Simulation summary

crystal	space group	system	measured	method	result
zinc-blende GaAs	F-43m	-	band gap 1.43 eV (bulk)	DFT (PBEsol)	computed band gap E_g 0.42 eV
Mo1 Ta1	P4/nmm	(4,4) superlattice	-	DFT (PBEsol)	phonon-limited in-plane resistivity ρ_ab at 300 K 7.611 uOhm cm; phonon-limited electrical resistivity ρ_c at 300 K 13.10 uOhm cm; λ_e-ph 0.444; electron MFP at 300 K 9.751 nm
indium monoantimonide (InSb)	-	-	band gap 0.16 eV	PBEsol0	computed direct band gap 0.730 eV
Al3 Co1 Cu1	P3m1	-	-	DFT (PBEsol)	average DOS within approximately ±0.2 eV of the Fermi level 0.276 states/eV per atom; G_VRH 89.33 GPa; Young's modulus (Voigt–Reuss–Hill average) 219.1 GPa; second-order elastic constant C11 246.6 GPa; second-order elastic constant C12 81.84 GPa; second-order elastic constant C13 62.56 GPa